{"compound": "LuSF", "space_group": "R-3m", "method": "r²SCAN+D3(BJ)-ATM", "calculated smallest direct gap [eV]": 3.580}
{"compound": "Au8Li", "space_group": "I4/mmm", "method": "HSE06", "average volume per atom [Å^3/atom]": 17.1}
{"compound": "Y5Ga3N8", "space_group": "C222", "system": "at the lattice parameters of Sc5Ga3N8", "method": "r²SCAN", "energy at which optical absorption first reaches 10 per micrometre [eV]": 2.664, "reflectivity at 589 nm [%]": 25.42, "real refractive index (589 nm)": 3.000, "k at 589 nm": 0.298, "real refractive index (193 nm)": 2.558, "k at 193 nm": 1.160}
{"compound": "Pd3Cu3Sn2", "space_group": "Pmmm", "method": "HSE06", "formation energy [eV/atom]": -0.41}
{"compound": "Mo2IrO6", "space_group": "P-3m1", "system": "at 7.5 GPa", "method": "PBEsol", "remark": "not the ground state", "average volume per atom [Å^3/atom]": 9.5}
{"compound": "Sr2CrNbO6", "space_group": "C2/m", "system": "spin-restricted", "method": "PBEsol", "calculated band gap [eV]": 0.00, "expt.": "Sr2CrNbO6 (Fm-3m): band gap = 2.36 eV (diffuse reflectance)"}
{"compound": "Nb2Ti2BiSb", "space_group": "I4mm", "system": "on the lattice of Hf2Ti2BiSb", "method": "LDA", "average DOS within approximately ±0.2 eV of the Fermi level [states/eV per atom]": 0.929}
{"compound": "In2Al3AsP4", "space_group": "R3m", "method": "WC", "calculated smallest direct gap [eV]": 1.225}
{"compound": "NbPb2S5Se", "space_group": "P3m1", "method": "r²SCAN+rVV10", "mass per unit volume [g/cm^3]": 5.937, "avg. NN distance rNN [angstrom]": 2.624, "unit-cell parameter a [angstrom]": 3.685, "length of lattice vector c [angstrom]": 17.76, "average distance from the Pb site to its 6 nearest neighbors [angstrom]": 2.653}
{"compound": "Cd2SnSe3S", "space_group": "Cc", "method": "r²SCAN", "energy relative to the P1 ordering [meV/atom]": 73.56}
{"compound": "BaCuSO", "space_group": "Pmmm", "system": "uniaxial [001] strain of +1.5%", "method": "HSE06", "average volume per atom [Å^3/atom]": 20.2}
{"compound": "GaGeSb", "space_group": "P-3m1", "method": "r²SCAN", "unit-cell parameter a [angstrom]": 4.237, "length of lattice vector c [angstrom]": 10.43, "mass per unit volume [g/cm^3]": 5.411, "avg. NN distance rNN [angstrom]": 2.546}
{"compound": "Mn2CoAl", "space_group": "F-43m", "system": "biaxial ε∥ = -1.5%, (110) plane", "method": "HSE06", "magnetization M [Bohr magnetons per atom]": 2.01, "expt.": "unstrained Mn2CoAl (inverse Heusler, F-43m): saturation moment per atom = 0.5 μB"}
{"compound": "Ni3Co3Ga2", "space_group": "Pmmm", "system": "biaxial ε∥ = +3.6%, (001) plane", "method": "PBEsol", "magnetization M [Bohr magnetons per atom]": 0.61}
{"compound": "CdAlPTe", "space_group": "R3m", "method": "r²SCAN", "mass per unit volume [g/cm^3]": 4.643, "avg. NN distance rNN [angstrom]": 2.523, "unit-cell parameter a [angstrom]": 4.133, "length of lattice vector c [angstrom]": 21.61, "average distance from the P site to its 4 nearest neighbors [angstrom]": 2.480}
{"compound": "Fe2Rh3Pt2", "space_group": "C2/m", "method": "r²SCAN", "remark": "not the ground state", "formation energy [eV/atom]": -0.18}
{"compound": "Cu2NbVO6", "space_group": "R3", "method": "EV93", "calculated band gap [eV]": 0.75}
{"compound": "NaAg2PCl6", "space_group": "R3", "method": "rev-vdW-DF2", "average volume per atom [Å^3/atom]": 28.2}
{"compound": "AgSeO3", "space_group": "C2/m", "method": "LDA", "formation energy [eV/atom]": -0.59}
{"compound": "CaLaCuSSe2", "space_group": "Cmcm", "method": "r²SCAN", "average volume per atom [Å^3/atom]": 24.0}
{"compound": "MgNbRuAl", "space_group": "F-43m", "method": "PBEsol", "incompressibility [GPa]": 165}
{"compound": "Co2Pd3", "space_group": "C2/m", "method": "MACE-MPA-0 (machine-learned potential)", "softest optical mode frequency at q = 0 (negative if unstable) [cm⁻¹]": 115.1}
{"compound": "SrAuSi2", "space_group": "Cmcm", "system": "at the lattice parameters of SrPdSi2", "method": "r²SCAN", "avg. NN distance rNN [angstrom]": 2.648, "average distance from the Au site to its 5 nearest neighbors [angstrom]": 2.517}
{"compound": "FeGa2Al6", "space_group": "P-62m", "method": "mBEEF", "formation energy [eV/atom]": -0.12}
{"compound": "LaFeSe3", "space_group": "Pnma", "system": "spins alternating (001) planes", "method": "PBEsol", "magnetization M [Bohr magnetons per atom]": 0.00}
{"compound": "Ta4Au", "space_group": "Fmmm", "method": "optB88-vdW", "average DOS within approximately ±0.2 eV of the Fermi level [states/eV per atom]": 0.968}
{"compound": "C8H6Se2", "space_group": "P21/c", "method": "rVV10", "average volume per atom [Å^3/atom]": 12.0}
{"compound": "W2MoS4Se2", "space_group": "P-6m2", "method": "PBEsol+DMFT", "largest lasting magnetic moment of any d shell in the paramagnetic regime [Bohr magnetons]": 0.000, "max. d-shell μ_inst [Bohr magnetons]": 1.746}
{"compound": "SrLa2Te2F4", "space_group": "I4/mmm", "method": "HSE06", "calculated band gap [eV]": 1.25}
{"compound": "Yb3InC", "space_group": "Pm-3m", "system": "-1.5% uniaxial strain along [111], other dimensions held", "method": "PBEsol", "average DOS within approximately ±0.2 eV of the Fermi level [states/eV per atom]": 1.499, "ΔE vs. the undeformed cell [meV/atom]": 1.328, "uniaxial normal stress (compression negative) [GPa]": -1.102}
{"compound": "Ba4Pt", "space_group": "Pm-3m", "system": "biaxial ε∥ = -0.75%, (001) plane", "method": "r²SCAN", "average DOS within approximately ±0.2 eV of the Fermi level [states/eV per atom]": 0.744, "ΔE vs. the undeformed cell [meV/atom]": 0.623, "half-trace of the in-plane stress tensor (compression negative) [GPa]": -0.272}
{"compound": "Mn4N", "space_group": "Pm-3m", "system": "+1.6% uniaxial strain along [111]", "method": "MACE-MPA-0 (machine-learned potential)", "average volume per atom [Å^3/atom]": 10.5, "expt.": "unstrained Mn4N (Pm-3m): volume = 11.57 Å³/atom (diffraction)"}